Calculated properties

Crystal, Symmetry, Case, Method, Remark, Highest-frequency Γ mode without LO–TO splitting [cm^-1], experimental value
MgTi₃Cu₄, No. 166, -, PBEsol, without LO-TO splitting, 298, -
NaTlBr₂Cl₂, No. 8, -, PET-OMat-S+D3(BJ) (machine-learned potential), without LO-TO splitting, 243, -
La2Sc3Ga2N7, I4mm, -, MACE-MPA-0 (machine-learned potential), without LO-TO splitting, 646, -
Mg3PdGa2Al3, P-62m, -, PBEsol, without LO-TO splitting, 301, -
ScWO₄, No. 65, -, PET-OMAD-S (machine-learned potential), without LO-TO splitting, 814, -
NiAgAl₂, No. 225, -, AM05, without LO-TO splitting, 292, -
UH2O4, Cmce, -, PBEsol, without LO-TO splitting, 3211, -
RuIr₂Si₂, No. 164, -, PBEsol, without LO-TO splitting, 385, -
C₄H₁₀N₄Se₂, No. 14, -, r2SCAN+D3(BJ)-ATM, without LO-TO splitting, 3545, -
C10H8ClN3, P-1, -, r2SCAN+D3(BJ), without LO-TO splitting, 3248, -
La₂NP, No. 129, -, SevenNet-0 (machine-learned potential), without LO-TO splitting, 463, -
C14H12N2S4, P-1, at 2 GPa, r2SCAN+D3(BJ), without LO-TO splitting, 3244, -
Sr₂MgGa₃, No. 8, -, MACE-MPA-0 (machine-learned potential), without LO-TO splitting, 226, -
SrIr₃Al₂, No. 191, -, PBEsol, without LO-TO splitting, 414, -
HgBe₇S₆Se₂, No. 156, -, PET-OMat-S (machine-learned potential), without LO-TO splitting, 632, -
Tl4CdHgSi2Se8, P-42m, -, PBEsol, without LO-TO splitting, 394, -
Ti2CuAl, Pmmm, -, EAM (force field), doubtful: it relaxed to a cell whose proportions differ from the given one's by over 8%; without LO-TO splitting, 299, -
Al5N3As2, C2, -, PBEsol, without LO-TO splitting, 624, -
zirconium(IV) silicate (ZrSiO₄), No. 47, at the lattice parameters of GeSiO₄, PBEsol, without LO-TO splitting, 1215, "unstrained ZrSiO4 (zircon, tetragonal, I41/amd): highest zone-centre phonon = 1008 cm⁻¹ (Raman spectroscopy)"
Sc5Co4In, P4/mmm, -, PBEsol, without LO-TO splitting, 309, -
LaTi₂BiO₆, No. 107, -, PET-OMat-S (machine-learned potential), without LO-TO splitting, 802, -
Hf₂FePdP₂, No. 115, -, PET-OMat-S (machine-learned potential), without LO-TO splitting, 308, -
Ca₂MgO₃, No. 164, -, PBEsol, without LO-TO splitting, 557, -
W₂RuNi₂Si₄, No. 156, -, SevenNet-0 (machine-learned potential), doubtful: it relaxed to a cell whose proportions differ from the given one's by over 8%; without LO-TO splitting, 362, -
CoRh, No. 164, -, PET-OMat-S (machine-learned potential), without LO-TO splitting, 279, -
C₂Sb₂O₆S₂, No. 15, at 6 GPa, rVV10, without LO-TO splitting, 1554, -
NiLu₂S₄, No. 227, -, PET-OMat-S (machine-learned potential), not the ground state; without LO-TO splitting, 312, -
AlP, P63/mmc, -, HSE06, without LO-TO splitting, 481, -
TaW7, Cmmm, -, PBEsol, without LO-TO splitting, 223, -
Mg2LuSbO6, R3, -, BEEF-vdW, without LO-TO splitting, 664, -
TiPtSi, No. 189, -, PBEsol, without LO-TO splitting, 411, -
Cu₂NiSn, No. 123, under uniaxial strain of -3% in the [110] direction, CHGNet 0.3.0 (machine-learned potential), without LO-TO splitting, 194, -